rock-salt CsH (Fm-3m) / LDA / volume 28 Å³/atom; vs lab value: volume 32.40 Å³/atom (diffraction)
AlBAs2 (P3m1) / HSE / calculated smallest direct gap 1.141 eV
YNbO4 (C2/c), at the lattice parameters of LaNbO4 / GGA-PBEsol / calculated band gap 3.6 eV; vs lab value: unstrained YNbO4 (monoclinic fergusonite, C2/c): band gap 4.55 eV (powder, UV-vis diffuse reflectance)
HfNbSi (P3m1), at the lattice parameters of HfMoSi / revPBE / density of states within about 0.2 eV of the Fermi level 0.573 states/eV per atom / mean Fermi velocity 4.790 10⁵ m/s
Mo2SbP (P-6m2) / r²SCAN / volume 17 Å³/atom
PbSnSeTe (R3m) / PET-OMAD-S (machine-learned potential) / volume 30 Å³/atom
hcp Hf, biaxially strained by -2% in the (0001) plane / GGA-PBE / calculated band gap 0.0 eV; vs lab value: unstrained Hf (P63/mmc): band gap 0 eV (a metal, no gap)
Ca2PI (R-3m), biaxially strained by -1.6% in the (11-20) plane / GGA-PBEsol / strain normal to the (11-20) plane 0.912 %
rhombohedral perovskite LaAlO3, under 9 GPa / HSE06@PBE / calculated band gap 5.6 eV; vs lab value: LaAlO3 (perovskite, R-3c) at ambient pressure: band gap 5.6 eV
rock-salt KF, under 10 GPa / rSCAN / volume 16 Å³/atom; vs lab value: KF (Fm-3m) at ambient pressure: volume 19.11 Å³/atom (diffraction)
L1₁-ordered PtCu, under 20 GPa / GGA-PBEsol / lattice constant a 2.644 Å / lattice constant c 12.35 Å / density 17.23 g/cm³ / mean distance to the nearest neighbour 2.563 Å / shortest distance from Pt to its first shell of neighbours 2.563 Å / longest distance from Pt to its first shell of neighbours 2.644 Å; vs lab value: PtCu (hongshiite, R-3m) at ambient pressure: density 15.63 g/cm³; PtCu (L1_1 (rhombohedral, ordered), R-3m) at ambient pressure: a = 2.7, c = 12.9 Å
rock-salt CaO (Fm-3m) / GGA-PBE / elastic constant C44 75.70 GPa / Poisson's ratio (Hill average) 0.216 / longitudinal speed of sound in a polycrystal 7.882 km/s / transverse speed of sound in a polycrystal 4.746 km/s / elastic Debye temperature 647.1 K; vs lab value: C44 81 GPa (NaCl type, single crystal, 298 K, adiabatic), Poisson's ratio 0.21 (lime), longitudinal speed of sound 7.933 km/s (rock salt, 273 K, Hill average of single-crystal constants, ultrasonic pulse), transverse speed of sound 4.739 km/s (rock salt, 273 K, Hill average of single-crystal constants, ultrasonic pulse), Debye temperature 674.4 K (rock salt, single crystal, 298 K, from elastic constants, Hill average from single-crystal constants)